compound; symmetry; functional; volume per atom [Å^3/atom]; observed
Rb3CsAg2Bi2; Pm; DFT (LDA); 36.7; -
δ-GaSe; P63mc; r²SCAN+D3(BJ); 24.6; volume 24.41 Å³/atom (diffraction)
SnAg3Sr4; Pmm2; DFT (r2SCAN); 32.7; -
OsMoKO6; P312; DFT (r2SCAN); 15.4; -